1. In$_{3}$AlAs$_{3}$Bi [R3m]: MS0 volume 29 Å³ per atom
2. ordered TiS$_{1.5}$Te$_{0.5}$ [P3m1]: r²SCAN+D3(BJ) density of states within about 0.2 eV of the Fermi level 0.327 states/eV per atom
3. CsRb$_{2}$MgBr$_{5}$ [Immm]: DFT-HSE06 calculated smallest direct gap 4.995 eV
4. MgZnCd$_{5}$Te$_{7}$ [Cm], pressurized to 4 GPa: DFT-HSE06 volume 31 Å³ per atom
5. Ge$_{2}$Si [P$\bar{3}$m1]: PBEsol on HSE06 bands with spin–orbit coupling hole mobility at 300 K (normal to the strained plane) 1117 cm²/(V s)
6. CdIn$_{2}$Se$_{2}$Te$_{2}$ [C2]: DFT-r2SCAN energy of formation -0.6 eV per atom
7. tetragonal CHN, pressurized to 1.5 GPa: PET-OMAD-S+D3(BJ) (machine-learned potential) (remark: without LO-TO splitting) top optical phonon 3013 cm⁻¹
8. CdGe2 [R-3m]: DFT-r2SCAN lattice constant a 3.938 Å, lattice constant c 15.06 Å, density 6.347 g/cm³, mean distance to the nearest neighbour 2.687 Å, mean distance from Cd to its 8 nearest neighbours 3.014 Å
9. NaAlS$_{2}$ [I$\bar{4}$2d]: DFT-PBEsol volume 22 Å³ per atom
10. ordered Si$_{0.5}$Ge$_{0.125}$Sn$_{0.375}$ [Cmm2]: SevenNet-0 (machine-learned potential) (remark: without LO-TO splitting) top optical phonon 435 cm⁻¹
11. RuIr$_{7}$ [Fm$\bar{3}$m]: BEEF-vdW energy of formation 0.0 eV per atom
12. Zn$_{2}$CdAl$_{2}$ [I4/mmm]: PET-MAD-S 1.6 (machine-learned potential) energy of formation 0.1 eV per atom
13. Ag$_{3}$Tl$_{2}$BiO$_{6}$ [C2/m], biaxially strained by +1.6% in the (100) plane: PBE0-1/3+SOC calculated smallest direct gap 3.686 eV, energy relative to the unstrained cell 2.854 meV/atom, mean in-plane stress, positive in tension 1.729 GPa
14. Ag$_{2}$HSeI [P2$_{1}$/m]: TASK mean electron mass 0.30 electron masses
15. Pd5Sn7 [I4mm], -1.5% uniaxial strain along [100]: DFT-PBEsol density of states within about 0.4 eV of the Fermi level 0.383 states/eV per atom, energy relative to the unstrained cell 1.500 meV/atom, uniaxial stress, positive in tension -1.529 GPa
16. TaWS$_{3}$Te [P3m1], +3% [1$\bar{1}$00] uniaxial strain: r²SCAN+D3(BJ) (remark: without LO-TO splitting) top optical phonon 396 cm⁻¹
17. CaAgCuSi$_{2}$ [I$\bar{4}$m2], pressurized to 6 GPa: HISS (remark: without LO-TO splitting) top optical phonon 494 cm⁻¹
18. MnNi [P$\bar{6}$m2]: DFT-PBEsol (remark: not the ground state; doubtful) density of states within about 0.2 eV of the Fermi level 1.527 states/eV per atom, mean Fermi velocity 2.686 10⁵ m/s
19. Ta$_{2}$Ru$_{3}$IrAl$_{2}$ [P4mm]: DFT-PBEsol elastic constant C33 315.7 GPa, elastic constant C44 122.9 GPa, Poisson's ratio (Hill average) 0.346, longitudinal speed of sound in a polycrystal 5.259 km/s, transverse speed of sound in a polycrystal 2.554 km/s, elastic Debye temperature 351.1 K
20. Pd$_{4}$Si [Cmmm]: HSE03 volume 15 Å³ per atom
21. ordered Sr$_{0.5}$Ca$_{1.5}$Rh$_{3}$Mg [R3m]: PET-OMat-S (machine-learned potential) shear modulus (Hill average) 30.66 GPa, Young's modulus (Hill average) 82.14 GPa, highest zone-centre vibration of the computed cell 325.9 cm⁻¹, energy of mixing from Ca2Rh3Mg and Sr2Rh3Mg in the R-3m structure 4.398 meV/atom, Poisson's ratio (Hill average) 0.340, longitudinal speed of sound in a polycrystal 4.500 km/s
22. Ba2MgS3 [Immm]: DFT-PBEsol energy of formation -1.8 eV per atom
23. NbTiSiGe3 [C2]: PET-OMAD-S (machine-learned potential) bulk modulus 136 GPa
24. cubic WC, cell parameters taken from TiC: DFT-HSE06 (remark: without LO-TO splitting) top optical phonon 445 cm⁻¹
25. cubic BaSi$_{2}$, +0.5% [001] uniaxial strain: DFT-HSE06 volume 25 Å³ per atom [measured: unstrained BaSi2 (P-3m1): volume 25.20 Å³/atom (diffraction)]
26. AuSeBr [P$\bar{1}$]: DD-RSH-CAM calculated band gap 1.1 eV
27. Ru$_{2}$Si [P$\bar{6}$2m]: DFT-PBEsol calculated band gap 0.0 eV
28. CaAlGaTe4 [Ama2]: evGW0@PBEsol calculated band gap 1.7 eV
29. WP2 [Cmc21], -1% biaxial strain in the (100) plane: DFT-HSE06 density of states within about 0.2 eV of the Fermi level 0.144 states/eV per atom, energy relative to the unstrained cell 4.435 meV/atom, mean in-plane stress, positive in tension -4.933 GPa
30. Ti$_{2}$TaAl$_{5}$ [Pmm2]: rev-vdW-DF2 density of states within about 0.2 eV of the Fermi level 0.477 states/eV per atom
31. CsRb$_{2}$Au$_{3}$Sb$_{2}$ [R$\bar{3}$m]: DFT-HSE06 (remark: doubtful: it includes the strain energy of another functional's geometry) energy of formation -0.5 eV per atom
32. SrZnAsF [P4/nmm], cell parameters taken from BaZnAsF: PET-OMAD-S (machine-learned potential) (remark: without LO-TO splitting) top optical phonon 246 cm⁻¹